Computed values

With r2SCAN, we obtain for orthorhombic BaSr5O6 (Cmmm) an E_form of -2.92 eV/atom.
Calculations on orthorhombic Mn2CrI6 (Pnnm) (element: Cr) with r²SCAN+U+V (U and V by linear response) yield a band gap calculated with r²SCAN+U+V of 2.27 eV.
Calculations on trigonal K2FeIO6 (P-31c) with r²SCAN+U yield a net spin moment of 0.00 μ_B/atom.
With r²SCAN+U, we obtain for In2Cr2O7 (I-4) a net spin moment of 0.36 μ_B/atom.
With r²SCAN+rVV10, we obtain for rhombohedral Li2RuVO6 (R3) a calculated minimum direct band gap of 1.17 eV.
Calculations on LuAlF6 (R-3) with r2SCAN yield a net spin moment of 0.00 μ_B/atom.
Calculations on orthorhombic CrVO5 (Pnma) with r²SCAN+rVV10 yield a cell volume per atom of 12.3 Å³ per atom.
Calculations on orthorhombic ScZrCo2Ga2 (Pmn21) with PBE yield a crystallographic density D_x of 6.98 g/cm³, a signed distance to the hull of all other phases (positive above) of 11 meV atom⁻¹, a cohesive energy of 4.80 eV/atom and a density of states at the Fermi level of 0.49 per eV per atom.
With r²SCAN, of the electrons alone, at long wavelengths, we obtain for cubic Rb2Ba2Te3 (I213) a refractive index of 2.230 and a birefringence of 0.000.
Calculations on orthorhombic AgScTiSe4 (Imma) with r²SCAN+rVV10 yield a cell volume per atom of 23.5 Å³ per atom.
Calculations on SrSiO3 (P-1) with r2SCAN yield a crystallographic density D_x of 3.84 g/cm³, a signed distance to the hull of all other phases (positive above) of 16 meV atom⁻¹ and a cohesive energy of 6.25 eV/atom. Experimentally, SrSiO3 (monoclinic, C2/c) has a density of 3.65 g/cm³.
With r²SCAN+U, we obtain for monoclinic Rb7Fe2F11 (C2/m) a site magnetic moment (max.) of 3.43 μ_B and a saturation magnetization of 0.00 T.
With HSE06, we obtain for tetragonal Ba2SrMoO6 (I4/m) a cell volume per atom of 15.6 Å³ per atom.
With r²SCAN+rVV10, we obtain for orthorhombic RbOH·2H2O (Pmm2) a cell volume per atom of 9.3 Å³ per atom.
Calculations on orthorhombic KAcSiS4 (Ama2) with HSEsol yield a calculated energy band gap of 4.13 eV.
With r2SCAN, we obtain for KCu2VS4 (Ama2) a crystallographic density D_x of 3.24 g/cm³, a signed distance to the hull of all other phases (positive above) of -9 meV atom⁻¹ and a cohesive energy of 4.11 eV/atom.
Calculations on TlBa2CuO5 (Tl-1201) with r2SCAN yield a crystallographic density D_x of 7.49 g/cm³, a signed distance to the hull of all other phases (positive above) of 67 meV atom⁻¹, a cohesive energy of 4.40 eV/atom and a density of states at the Fermi level of 0.38 per eV per atom.
With r²SCAN+U, we obtain for Cs2FeO3 (Cmcm) a net spin moment of 0.00 μ_B/atom.
With r2SCAN, we obtain for Li2MoN2 (R3m) a net spin moment of 0.00 μ_B/atom.
Calculations on orthorhombic Ba2CaBi2 (Cmc21) with HSE06 yield a calculated energy band gap of 1.36 eV.
Calculations on Li6CoCl8 (Fm-3m) with r2SCAN yield a site magnetic moment (max.) of 2.61 μ_B, a saturation magnetization of 0.00 T and a FM stabilisation energy against the most favourable competing order of -2 meV per magnetic atom.
Calculations on orthorhombic PHF2 (Cmc21) with r²SCAN+rVV10 yield an E_form of -1.54 eV/atom.
With PBE, we obtain for monoclinic RbAgHfTe3 (P21/m) a cell volume per atom of 33.5 Å³ per atom. When it is measured, the volume is 31.51 Å³/atom (diffraction).
With r²SCAN+rVV10, we obtain for orthorhombic Cs2Ni3S4 (Fmmm) a crystallographic density D_x of 4.47 g/cm³, a signed distance to the hull of all other phases (positive above) of -99 meV atom⁻¹ and a cohesive energy of 4.09 eV/atom.